DFT results

| crystal | symmetry | system | functional | remark | result | experimental value |
|---|---|---|---|---|---|---|
| AuInCl4 | C2/m, No. 12 | - | PBE+D3(BJ) | doubtful | harmonic mean of the directional hole effective masses 3.522 m0 | - |
| NbSnSe2Te2 | - | two-dimensional crystal, biaxial strain ε∥ = +4.8% | LDA | doubtful | E_vac − EF 5.43 eV | - |
| Ca2TiSnO6 | P4mm, No. 99 | - | GW (G0W0@PBE) | - | calculated band gap Eg 3.60 eV | - |
| ordered Ga0.5Al0.125In0.375P | R3m, No. 160 | - | LDA | - | formation energy per atom -0.33 eV/atom | - |
| MgIr2Ge | Fm-3m, No. 225 | - | PBEsol | without LO-TO splitting | highest phonon wavenumber at q = 0 (without LO–TO splitting) 348 cm^-1 | - |
| LiYS2 | R-3m | on the lattice of LiScS2 | PBEsol | - | shear modulus (VRH average) 47.77 GPa; Hill-averaged Young's modulus 121.3 GPa; C11 172.1 GPa; C12 59.87 GPa; C13 52.68 GPa | - |
| Y2InN3 | P-3m1, No. 164 | - | PBE | - | bulk modulus 157 GPa | - |
| ordered Mg0.5Zn0.5Se | P3m1, No. 156 | (0001) in-plane biaxial strain of -0.8% | PBEsol | - | calculated direct gap Eg,dir 1.599 eV | - |
| PtNiGeSi | Pmn2_1, No. 31 | ε_[010] = +1.5%, uniaxial | PBE | - | D(E) averaged from about 0.2 eV below to about 0.2 eV above EF 0.259 states/eV per atom | - |
| Ca2ZrSnO6 | P4/mmm, No. 123 | - | LDA | - | average volume per atom 13.1 Å³/atom | - |
| ordered InTe0.25Se0.25S0.5 | - | two-dimensional crystal, uniaxial strain of +1% in the sheet plane, transverse to the shortest primitive vector | PBEsol | doubtful | valence band maximum below the vacuum level 5.82 eV | - |
| Ba3ZrNbSnO9 | Amm2, No. 38 | - | PBE | doubtful | D(E) averaged from about 0.4 eV below to about 0.4 eV above EF 0.224 states/eV per atom | - |
| Sr2ScTaO6 | P4/mmm | - | SevenNet-0 (machine-learned potential) | - | lowest ω_opt(Γ) (< 0 if imaginary) -69.42 cm^-1 | - |
| TaVO5 | Cm, No. 8 | +4.5% [100] uniaxial strain, lateral dimensions fixed | PBEsol | - | calculated direct gap Eg,dir 1.650 eV | - |
| HfSSe | P2/m, No. 10 | +3% biaxial strain parallel to (100), zero out-of-plane strain | rev-vdW-DF2 | - | lowest ω_opt(Γ) (< 0 if imaginary) 33.52 cm^-1 | - |
| Ni2SiAs | Pmn2_1, No. 31 | - | MACE-MPA-0 (machine-learned potential) | - | shear modulus (VRH average) 57.93 GPa; Hill-averaged Young's modulus 154.0 GPa | - |
| WReSe4 | P-6m2, No. 187 | at 2 GPa | PBE+D3(BJ) | - | unit-cell parameter a 3.234 angstrom; c 12.51 angstrom; mass per unit volume 10.06 g/cm3; mean distance to the closest neighbouring atom 2.525 angstrom; mean W-site bond distance (CN = 6) 2.527 angstrom | - |
| Co3Ni2Si10 | Immm | -3% biaxial strain in the (100) plane, other dimensions held | PBE | - | ΔE vs. the undeformed cell 32.88 meV atom⁻¹; direction-averaged in-plane stress σip (positive for tension) -14.21 GPa | - |
| NbMo2GeSi5 | Cm, No. 8 | - | PBEsol | - | formation energy per atom -0.52 eV/atom | - |
| 2H-elemental silver | - | - | r2SCAN | - | average volume per atom 17.4 Å³/atom | volume 17.81 Å³/atom (diffraction) |
| ordered Hf0.5Ti0.5N | P4/mmm, No. 123 | - | r2SCAN | - | C13 119.7 GPa; C33 634.5 GPa; C44 149.3 GPa; Poisson's ratio (Hill) 0.237; aggregate compressional wave velocity VP 7.344 km/s; polycrystalline shear wave velocity 4.310 km/s | - |
| ScMoGa2 | Pmm2 | - | PBE | - | calculated band gap Eg 0.00 eV | - |
| InC | Fm-3m | - | PBEsol | - | D(E) averaged from about 0.2 eV below to about 0.2 eV above EF 0.506 states/eV per atom; average Fermi velocity 7.995 10⁵ m/s; shear modulus (VRH average) 64.70 GPa; Hill-averaged Young's modulus 168.8 GPa; C11 248.1 GPa; C12 92.09 GPa | - |
| NbN | P63mc | at 6 GPa | PBE | - | calculated band gap Eg 0.00 eV | NbN (phase not stated) at ambient pressure: band gap 0 eV (a metal, no gap) |